{"compound": "K2 Pd1 Te2", "space_group": "Immm, #71", "method": "PET-OMat-S (machine-learned potential)", "volume [Å^3/atom]": 33.5}
{"compound": "Mg3ZnO4", "space_group": "C2/m", "system": "at 3 GPa", "method": "DFT-PBEsol", "volume [Å^3/atom]": 9.3}
{"compound": "C5 Mo2 Si3", "space_group": "R3m, #160", "method": "HSE12", "volume [Å^3/atom]": 11.1}
{"compound": "Ag2 Co1 Pd3", "space_group": "P4/mmm, #123", "method": "EAM (force field)", "volume [Å^3/atom]": 14.9}
{"compound": "rock-salt BaO", "space_group": "Fm-3m", "system": "-2.4% biaxial strain in the (001) plane", "method": "DFT (LDA)", "volume [Å^3/atom]": 19.7}
{"compound": "Ba2 Hf1 O6 Zr1", "space_group": "Fm-3m, #225", "system": "at 20 GPa", "method": "DFT-r2SCAN", "volume [Å^3/atom]": 13.3}
{"compound": "Al1 As1 In3 P1 Sb2", "space_group": "Cm, #8", "method": "DFT-r2SCAN", "volume [Å^3/atom]": 29.5}
{"compound": "H1 La1 O1", "space_group": "R-3m, #166", "method": "MACE-MPA-0 (machine-learned potential)", "volume [Å^3/atom]": 15.7}
{"compound": "Ca1 N2 Ta1", "space_group": "R-3m, #166", "method": "AM05", "volume [Å^3/atom]": 11.8}
{"compound": "Ga2Se3", "space_group": "I41md", "system": "-1.2% biaxial strain in the (001) plane", "method": "DFT-HSE06", "volume [Å^3/atom]": 28.0, "lab value": "unstrained Ga2Se3 (Cc): volume = 24.56 Å³/atom (diffraction)"}
{"compound": "Ga1 In1 Te3", "space_group": "Cmc2_1, #36", "system": "uniaxial [100] strain of +1.5%", "method": "r2SCAN+rVV10", "volume [Å^3/atom]": 32.3}
{"compound": "CuSnBi", "space_group": "P63mc", "method": "optB88-vdW", "volume [Å^3/atom]": 25.8}
{"compound": "As1 Ca1 N1 Pt1", "space_group": "P4/nmm, #129", "method": "HSE03", "volume [Å^3/atom]": 17.0}
{"compound": "ZrNi2P2", "space_group": "P-3m1", "method": "SCAN+rVV10", "volume [Å^3/atom]": 14.2}
{"compound": "PdAuIn2", "space_group": "P-3m1", "system": "+1.5% biaxial strain in the (0001) plane", "method": "r2SCAN-L", "volume [Å^3/atom]": 22.3}
{"compound": "O1 S3 Si2", "space_group": "C2, #5", "system": "(010) plane strained biaxially by +3%", "method": "DFT-HSE06", "volume [Å^3/atom]": 21.9}